First-principles data

| compound | space group | system | method | remark | result | observed |
|---|---|---|---|---|---|---|
| Mo₂AlCo₅ | Amm2, no. 38 | - | PBEsol | - | average volume per atom 11.6 Å^3/atom | - |
| GaAlBAs3 | Cm | - | AK13 | - | direction-averaged optical dielectric constant 9.485; isotropically averaged refractive index n(λ → ∞) 3.080 | - |
| Au₂Al₂S₃Te | C2, no. 5 | - | PET-OMat-S (machine-learned potential) | - | E_form -0.53 eV atom⁻¹ | - |
| Nb₂RuIrO₈ | Imm2, no. 44 | biaxially strained by +1.5% in the (001) plane, cell otherwise fixed | TPSS | - | net spin moment 0.08 Bohr magnetons per atom | - |
| Hg2Mn2SeTe3 | P3m1 | - | HSE06 | - | largest on-site spin moment 4.533 μ_B | - |
| SrLi2Au2Al2 | R-3m | on the lattice of SrMg2Au2Al2 | PBEsol | - | density of states N(E) averaged over approximately EF ± 0.2 eV 0.510 states/eV per atom; GH 10.36 GPa; polycrystalline Young's modulus (Hill) 28.05 GPa; C11 86.96 GPa; C12 47.31 GPa; C13 16.40 GPa | - |
| Pt₅Ni₄Co | P4/mmm, no. 123 | [110]–[001] shear strain: +5.4% | optB88-vdW | - | density of states N(E) averaged over approximately EF ± 0.2 eV 1.450 states/eV per atom; spin polarisation near the Fermi level -42.61 %; largest on-site spin moment 1.798 μ_B | - |
| GdLiS₂ | R-3m, no. 166 | - | HSE06 | - | largest on-site spin moment 6.862 μ_B | - |
| InAgTeSe | P2/m, no. 10 | - | PBEsol | - | average volume per atom 24.5 Å^3/atom | - |
| BiS₂ | C2/c, no. 15 | - | PBEsol | doubtful | hole effective mass (harmonic mean over directions) 0.264 m_e | - |
| Cr₃C₂ | Cmcm, no. 63 | uniaxially strained by +2.4% along [010] | optB86b-vdW | - | density of states N(E) averaged over approximately EF ± 0.2 eV 0.725 states/eV per atom | - |
| Hf₂AuAl | I4/mmm, no. 139 | - | LDA | - | calculated bandgap 0.00 eV | - |
| V₂Al₅Fe | P-4m2, no. 115 | - | PBEsol | not the ground state | E_form -0.20 eV atom⁻¹ | - |
| C₉Fe₃O₉Te₂ | P-1, no. 2 | under 1 GPa pressure | rVV10 | - | calculated bandgap 1.63 eV | - |
| MgRuCo₂C | P4/mmm, no. 123 | biaxially strained by +3% in the (001) plane, cell otherwise fixed | PBEsol+DMFT | - | largest long-lived d-shell local moment in the paramagnetic state 0.703 μ_B; largest equal-time local magnetic moment of any d shell 1.526 μ_B; effective mass enhancement 2.299 | - |
| CsTl2NbTe4 | I-42m | - | r2SCAN | doubtful | conduction-band effective mass 1.02 m_e | - |
| SO2 | Aea2 | at 1 GPa | evGW@r²SCAN | - | calculated lowest direct band-gap energy E_dir 8.393 eV | - |
| C₁₈H₄Cl₄N₄S₄ | P-1, no. 2 | under 2 GPa pressure | HSE06+D3 | - | maximum first-shell bond length around chlorine 1.703 Å; ΔV/V -11.63 % | - |
| Cu₂ZnGeTe₄ | Ama2, no. 40 | uniaxially strained by +1.5% along [010] | SG4 | - | elastic strain energy 1.060 meV/atom; σ (uniaxial, tension positive) 0.856 GPa | - |
| C20H16Br2 | P-1 | - | HSE06+D3 | - | average volume per atom 10.7 Å^3/atom | volume = 10.60 Å³/atom (133 K, diffraction) |
| SbAs₃Se₆ | P2₁/m, no. 11 | uniaxially strained by +0.8% along [100] | HSE06+D3 | - | calculated lowest direct band-gap energy E_dir 1.164 eV; elastic strain energy 0.111 meV/atom; σ (uniaxial, tension positive) 0.183 GPa | - |
| GeSi₅C₆ | P-4m2, no. 115 | - | PET-MAD-S 1.6 (machine-learned potential) | - | C44 224.6 GPa; Poisson's ratio νH in the Hill approximation 0.169; empirically estimated Vickers hardness 25.88 GPa; vL (polycrystal) 10.76 km/s; polycrystalline shear wave velocity 6.787 km/s; Debye temperature ΘD from the average sound velocity 1012 K | - |
| YAlO₃ | Pnma, no. 62 | under biaxial strain of +1% in the (100) plane | PBEsol | - | hole effective mass (harmonic mean over directions) 1.058 m_e; elastic strain energy 2.280 meV/atom; average of the two in-plane principal stresses (tension taken as positive) 3.685 GPa | - |
| RbBiS₂ | R3m, no. 160 | - | PBEsol | - | bulk modulus 41 GPa | - |
| Hg₃Zn₃S₄Se₂ | P3m1, no. 156 | ε = +1.5% along [11-20], all other strain components zero | HSE06 | - | calculated lowest direct band-gap energy E_dir 0.677 eV; elastic strain energy 1.306 meV/atom; σ (uniaxial, tension positive) 1.299 GPa | - |
| W₂SO₅ | P4mm, no. 99 | [001]–[110] shear strain: +1.2% | HSE06 | - | calculated bandgap 1.65 eV | - |
| ScP | Fm-3m | on the lattice of GaP | HSE12s | - | density of states N(E) averaged over approximately EF ± 0.2 eV 0.088 states/eV per atom | - |
| In₂B₃P₂Sb₃ | R3m, no. 160 | - | PBEsol | - | density of states N(E) averaged over approximately EF ± 0.2 eV 0.262 states/eV per atom | - |
| Au₂Al₂C₃ | R3m, no. 160 | under 1.5 GPa pressure | LDA | - | average volume per atom 12.8 Å^3/atom | - |
| Pb3HgSSe3 | Cm | - | HSE06 | - | calculated bandgap 1.08 eV | - |
| Li₂MnSnS₄ | Pc, no. 7 | - | PBEsol+U | - | net spin moment 0.62 Bohr magnetons per atom | - |
| TaRh₃ | P6₃/mmc, no. 194 | keeping the TaCo₃ lattice | r2SCAN | - | density of states N(E) averaged over approximately EF ± 0.2 eV 0.448 states/eV per atom; GH 290.0 GPa; polycrystalline Young's modulus (Hill) 764.5 GPa; C11 1106 GPa; C12 520.1 GPa; C13 457.2 GPa | - |